Computed values

We ran PET-OMat-S (machine-learned potential) on LaNiZnSi (space group R3m) and found that its G$_H$ is 32.51 GPa, its polycrystalline Young's modulus (Hill) is 86.00 GPa, its elastic stiffness constant C$_{11}$ is 149.6 GPa, its elastic stiffness constant C$_{12}$ is 69.32 GPa, its elastic stiffness constant C$_{13}$ is 55.99 GPa and its elastic stiffness constant C$_{33}$ is 92.99 GPa. We ran AM05 on rhombohedral Pd$_6$InCd$_2$MgSi$_2$ (space group R3m) and found that its density of states within about 0.4 eV of the Fermi energy is 0.360 states/eV per atom. When tetragonal TiY$_2$LaO (space group P4/mmm) (lattice fixed to that of LaY$_2$ZrO) is calculated with DFT-HSE06, the density of states within about 0.2 eV of the Fermi energy is 0.742 states/eV per atom, the spin polarisation in the vicinity of the Fermi level is -22.45 % and the maximum site-projected spin moment is 2.016 μ_B. When Zr4Cd (space group I4/mmm) is calculated with DFT-r2SCAN, the density of states within about 0.2 eV of the Fermi energy is 0.935 states/eV per atom, the orientationally averaged unscreened plasma frequency is 3.826 eV, the ħω_p,c is 3.340 eV, the orientationally averaged ρλ figure of merit is 13.16 10⁻¹⁶ Ω m², the (ρλ)_ab is 11.28 10⁻¹⁶ Ω m² and the ρλ along the c-axis is 19.72 10⁻¹⁶ Ω m². We ran HISS+SOC on tetragonal Al$_8$CoZr$_2$ (space group P4/mmm) and found that its density of states within about 0.4 eV of the Fermi energy is 0.271 states/eV per atom. We ran PET-OMAD-S+D3(BJ) (machine-learned potential) on Föppl-structure LiO (uniaxially strained by -0.5% along [11$\bar{2}$0]) and found that its elastic strain energy is 0.103 meV per atom and its uniaxial stress σ (positive in tension) is -0.856 GPa. When tetragonal Ga$_2$PN (space group P4/mmm) (-1.2% equibiaxial strain in (001)) is calculated with DFT-PBEsol, the volume per atom is 13.0 Å^3/atom. When trigonal W$_3$TaC$_2$N$_2$ (space group P3m1) is calculated with DFT-PBEsol (remark: without LO-TO splitting), the highest-frequency Γ mode without LO–TO splitting is 694 cm-1. We ran DFT-HSE06 on AgCuGa2Se2Te2 (space group C2) and found that its mean interatomic distance between selenium and its 4 nearest neighbouring atoms is 2.522 Å. When trigonal Al$_2$TiSr$_3$O$_9$ (space group P$\bar{3}$m1) (-1% equibiaxial strain in (0001)) is calculated with vdW-DF-cx, the density of states within about 0.4 eV of the Fermi energy is 0.557 states/eV per atom. We ran DFT-r2SCAN on MgCdO2 (space group R3m) (at 4 GPa) (remark: doubtful) and found that its direction-averaged optical dielectric constant is 3.967 and its long-wavelength index of refraction (isotropic average) is 1.992. We ran TM on palmierite-type V$_2$Ba$_3$O$_8$ ((0001) biaxial strain, ε$_∥$ = -1.5%, ε$_⊥$ = 0) (remark: doubtful: the cell isn't fully relaxed) and found that its elastic strain energy is 4.349 meV per atom and its direction-averaged in-plane stress σ$_{ip}$ (positive for tension) is -2.709 GPa. When tetragonal ordered In$_{0.25}$Ga$_{0.75}$Sb (space group I$\bar{4}$2m) is calculated with mBEEF, the computed band gap E$_g$ is 0.00 eV. In experiments on In0.25Ga0.75Sb (alloy, F-43m), the band gap is 0.5 eV (polycrystal, 300 K, electrical and optical). When monoclinic InSbSeTe$_2$ (space group C2/m) is calculated with PBEsol+D3(BJ) (remark: doubtful: it includes the strain energy of another functional's geometry), the heat of formation is -0.21 eV/atom. When tetragonal CuPdSc$_2$ (space group P4/mmm) is calculated with MACE-MPA-0 (machine-learned potential), the volume per atom is 17.7 Å^3/atom. When ilmenite-type TiZnO$_3$ (space group R$\bar{3}$) (+2.4% equibiaxial strain in (0001)) is calculated with DFT-PBEsol, the volume per atom is 10.5 Å^3/atom. We ran r²SCAN+rVV10 on tetragonal CrCu$_2$S$_4$ (space group P$\bar{4}$2m) (+1% equibiaxial strain in (001)) and found that its lattice constant a is 5.259 Å, its unit-cell parameter c is 5.097 Å, its mass density is 3.620 g/cm³, its mean NN distance is 2.163 Å, its smallest first-neighbour distance of chromium is 2.126 Å and its maximum first-shell bond length around chromium is 2.126 Å. We ran PBEsol+D3(BJ) on hexagonal ZnMg$_2$O$_3$ (space group P$\bar{6}$m2) ((0001) biaxial strain, ε$_∥$ = +2%, ε$_⊥$ = 0) and found that its computed min. direct gap is 2.405 eV. When triclinic Al$_2$In$_2$Sr$_2$Te$_5$Se$_3$ (space group P1) is calculated with DFT-r2SCAN, the static dielectric constant ε$_0$ is 11.0. We ran PET-MAD-S 1.6 (machine-learned potential) on orthorhombic GaYTe$_2$ (space group Amm2) and found that its G$_H$ is 28.90 GPa, its polycrystalline Young's modulus (Hill) is 72.35 GPa, its VRH Poisson's ratio is 0.252, its polycrystalline longitudinal elastic wave velocity v$_l$ is 3.722 km/s, its aggregate shear-wave velocity V$_S$ is 2.144 km/s and its elastic Debye temperature θ$_D$ is 235.3 K. We ran DFT-HSE06 on orthorhombic Al$_3$Pt (space group Cmcm) and found that its volume per atom is 15.0 Å^3/atom. We ran SevenNet-l3i5 (machine-learned potential) on monoclinic WGeSi (space group C2/m) and found that its G$_H$ is 93.83 GPa, its polycrystalline Young's modulus (Hill) is 243.3 GPa, its VRH Poisson's ratio is 0.296, its polycrystalline longitudinal elastic wave velocity v$_l$ is 5.467 km/s, its aggregate shear-wave velocity V$_S$ is 2.941 km/s and its elastic Debye temperature θ$_D$ is 400.7 K. When tetragonal InSb (space group P4$_2$/mnm) is calculated with DFT-PBEsol, the elastic stiffness constant C$_{44}$ is 15.18 GPa, the VRH Poisson's ratio is 0.344, the Vickers hardness (empirical model) is 2.052 GPa, the polycrystalline longitudinal elastic wave velocity v$_l$ is 3.270 km/s, the aggregate shear-wave velocity V$_S$ is 1.593 km/s and the elastic Debye temperature θ$_D$ is 160.4 K. As measured, InSb (F-43m) has a Poisson's ratio of 0.298 (isotropic average of measured elastic constants), a longitudinal speed of sound of 3.4 km/s, a transverse speed of sound of 1.91 km/s (293 K) and a Debye temperature of 203 K (referred to 0 K). As measured, InSb (zincblende, F-43m) has a Knoop hardness of 223 kgf/mm² (300 K). When rhombohedral Ti$_2$TaN$_3$ (space group R32) is calculated with DFT-PBEsol (remark: without LO-TO splitting), the highest-frequency Γ mode without LO–TO splitting is 586 cm-1.